DFT results

GGA-PBEsol run on LaRuGe (No. 194) finished: formation energy per atom = -0.54 eV atom⁻¹
GW (G₀W₀@r2SCAN) run on β-NbNO finished: calculated energy band gap = 2.31 eV [experiment: NbNO (P21/c): band gap 2.1 eV (film)]
r2SCAN+D4 run on MgZnO2 (Pmmn) finished: calculated smallest direct gap = 3.702 eV [experiment: MgZnO2 (alloy, P63mc): band gap 4.5 eV (film)]
MACE-MPA-0 (machine-learned potential) run on Ga4AlP4Sb (No. 44), -3% (001) biaxial strain, out-of-plane dimension fixed finished: E(ε) − E(0) = 21.68 meV per atom, direction-averaged in-plane stress σip (positive for tension) = -5.482 GPa
HISS run on Hf2Sn (No. 139) finished: calculated energy band gap = 0.00 eV
HSE06 run on manganese aluminum (MnAl) (No. 221) finished: net magnetic moment μ = 1.84 μB per atom
LDA run on Y2La4Pd3Pt3 (No. 139) finished: electronic density of states near the Fermi level (within about 0.4 eV) = 0.786 states/eV per atom
LDA run on NiSbO2 (No. 20), uniaxially strained by +3% along [100] finished: net magnetic moment μ = 0.25 μB per atom
PET-OMAD-S (machine-learned potential) run on CdHg3ZnSe5 (No. 44), pressurized to 8 GPa (remark: without LO-TO splitting) finished: highest phonon wavenumber at q = 0 (without LO–TO splitting) = 254 1/cm
GGA-PBEsol run on Hf4C3O (Cmmm) finished: θD from the mean sound velocity = 525.8 K
PET-OMAD-S (machine-learned potential) run on Tl2NaRhF6 (No. 225) finished: lowest zone-center optical phonon frequency (negative if imaginary) = 24.23 1/cm
AM05 run on RaTe2 (No. 15) finished: formation energy per atom = -1.10 eV atom⁻¹
r²SCAN run on SrMgAgSn2 (No. 119), uniaxially strained by +1.5% along [001] finished: electronic density of states near the Fermi level (within about 0.2 eV) = 0.214 states/eV per atom, E(ε) − E(0) = 1.563 meV per atom, uniaxial tensile stress (negative in compression) = 1.255 GPa
optPBE-vdW run on NbRh2Sn (No. 139) finished: electronic density of states near the Fermi level (within about 0.4 eV) = 0.692 states/eV per atom
r²SCAN run on Hf2ZrTi3N6 (No. 12), pressurized to 9 GPa finished: average volume per atom = 10.3 Å^3/atom
GGA-PBEsol run on AgBi3S6 (No. 2) finished: formation energy per atom = -0.23 eV atom⁻¹
HSE06 run on In2GaAl3Sb6 (No. 115) finished: calculated smallest direct gap = 1.180 eV
LDA run on CaAl4As4Se (No. 160) finished: calculated energy band gap = 1.06 eV
RPA@r2SCAN run on gallium monoxide (GaO) (No. 186) finished: formation energy per atom = -1.08 eV atom⁻¹
r²SCAN run on TiP-type zirconium monoarsenide finished: lattice parameter a = 3.831 Å, cell parameter along the c axis = 12.90 Å, mass density = 6.734 g/cm3, mean nearest-neighbour (NN) spacing = 2.707 Å, shortest Zr nearest-neighbour distance = 2.675 Å, largest Zr–ligand distance in the first coordination shell = 2.801 Å [experiment: a = 3.8, c = 12.87 Å (hexagonal)]
HSE06 run on GeSnO4 (No. 13) finished: calculated smallest direct gap = 3.481 eV
GGA-PBEsol run on CaMg2Al2Se6 (No. 1) finished: lowest zone-center optical phonon frequency (negative if imaginary) = 44.84 1/cm, average electronic part of the relative permittivity = 5.168, n_avg (long-wavelength limit, mean over directions) = 2.273
GGA-PBEsol run on ZrTa3Al2C2 (No. 156) finished: bulk resistivity at room temperature = 21.6 μΩ-cm
GGA-PBEsol run on SrAl2Ge2O8 (P-3) finished: second-order elastic constant C33 = 127.4 GPa, second-order elastic constant C44 = 28.35 GPa, isotropic Poisson ratio (VRH) = 0.325, polycrystalline longitudinal sound velocity = 6.097 km s⁻¹, speed of sound (shear waves, polycrystal) = 3.103 km s⁻¹, θD from the mean sound velocity = 423.5 K